Formula, Space group, Case, Method, Remark, Result, lab value
platinum copper germanide (Pt2Cu5Ge), "Pbam, orthorhombic", "Pd_Pt center, 1-in-8 replacement", DFT (r2SCAN), -, "near-Fermi-level density of states (DOS, window half-width ≈ 0.4 eV) 0.312 states/eV per atom", -
Cs2ZnF5, P4/mmm, -, TM, "doubtful: the average over energy may be far from the value at the Fermi level itself, and can even change the other way", "near-Fermi-level density of states (DOS, window half-width ≈ 0.4 eV) 0.556 states/eV per atom", -
Zr2WMo3, R-3m, -, mBEEF, -, "near-Fermi-level density of states (DOS, window half-width ≈ 0.4 eV) 0.583 states/eV per atom", -
Hg2NiTeO6, R-3, -, DFT (PBEsol), not the ground state, "near-Fermi-level density of states (DOS, window half-width ≈ 0.4 eV) 0.276 states/eV per atom; spin polarisation of the electronic states near the Fermi level -58.46 %; highest spin moment of any atom 1.552 μB", -
Ta2NbB6, P-31m, -, HISS, -, "near-Fermi-level density of states (DOS, window half-width ≈ 0.4 eV) 0.264 states/eV per atom", -
Sc2AsTe, "R-3m, rhombohedral", -, rev-vdW-DF2, -, "near-Fermi-level density of states (DOS, window half-width ≈ 0.4 eV) 0.478 states/eV per atom", -
tantalum chromium carbide (Ta2CrC3), "P-3m1, trigonal", "neutral Cr_Ta center (site 1 of 3), cell size N_atoms = 48", DFT (PBEsol), doubtful, "near-Fermi-level density of states (DOS, window half-width ≈ 0.4 eV) 0.493 states/eV per atom; spin polarisation of the electronic states near the Fermi level 24.70 %; total spin magnetic moment of the cell 10.24 μB; highest spin moment of any atom 1.588 μB", -
Mn-Ga compound Mn2Ga5, "P4/mbm, tetragonal", -, DFT (PBEsol), -, "near-Fermi-level density of states (DOS, window half-width ≈ 0.4 eV) 0.452 states/eV per atom; spin polarisation of the electronic states near the Fermi level -20.85 %; highest spin moment of any atom 2.153 μB", "ordered moment = 1.777 μB (for Mn, neutron diffraction)"